Computed values

compound & symmetry & case & theory & remark & result & experiment \\
\hline
tetragonal MoPt$_{3}$ & P4/mmm & - & r2SCAN & - & B$_{0}$ 277 GPa & - \\
rhombohedral Al$_{2}$CO & R$\bar{3}$m & - & PBEsol & - & c$_{13}$ 84.66 GPa; c$_{33}$ 404.5 GPa; c$_{44}$ 107.7 GPa; Poisson's ratio ν$_{H}$ in the Hill approximation 0.230; longitudinal sound velocity v$_{l}$ (polycrystalline) 10.32 km s⁻¹; transverse wave speed c$_{T}$ in a polycrystalline solid 6.116 km s⁻¹ & - \\
trigonal SnGe$_{4}$Pb$_{7}$ & P3m1 & - & LDA & - & density of states N(E) averaged over approximately E$_{F}$ ± 0.4 eV 0.511 states/eV per atom & - \\
zinc-blende ZnS & F$\bar{4}$3m & under uniaxial strain of +1% in the [110] direction & WC & - & E$_{strained}$ − E$_{unstrained}$ 0.578 meV atom⁻¹; uniaxial stress (tension positive) 0.968 GPa & - \\
rhombohedral ZnCN$_{2}$ & R$\bar{3}$m & - & PET-MAD-S 1.6 (machine-learned potential) & - & cell volume per atom 10.6 Å³/atom & ZnCN2 (I-42d): volume 13.16 Å³/atom (293 K, diffraction) \\
epsilon-InSe & P-6m2 & +0.5% uniaxial strain along [11-20] & LDA & - & E$_{strained}$ − E$_{unstrained}$ 0.120 meV atom⁻¹; uniaxial stress (tension positive) 0.289 GPa & - \\
cubic Nb$_{2}$VMo & F$\bar{4}$3m & - & RPA@r2SCAN & - & E$_{f}$ -0.02 eV/atom & - \\
monoclinic SrPbCdO$_{2}$Br$_{2}$ & Cm & - & r2SCAN & doubtful & orientationally averaged effective hole mass (harmonic average) 1.859 mₑ & - \\
orthorhombic Cl & Cmce & pressure: 8 GPa & HSE06+D3 & - & d$_{max}$ from Cl to its first coordination shell 1.966 Å; relative volume change -36.14 % & - \\
trigonal BaLa & P$\bar{3}$m1 & - & r2SCAN & - & (ρλ)_c 22.51 10⁻¹⁶ Ω m² & - \\
Ba3MgGe2 & Pn-3m & - & LDA & - & density of states N(E) averaged over approximately E$_{F}$ ± 0.4 eV 0.671 states/eV per atom; max. Γ phonon freq. (computed cell) 143.2 1/cm & - \\
rhombohedral CdSiCl$_{6}$ & R$\bar{3}$ & - & PET-MAD-S 1.6+D3(BJ) (machine-learned potential) & - & wavenumber of the lowest-lying optical phonon at the Brillouin zone centre (negative if imaginary) 72.18 1/cm & - \\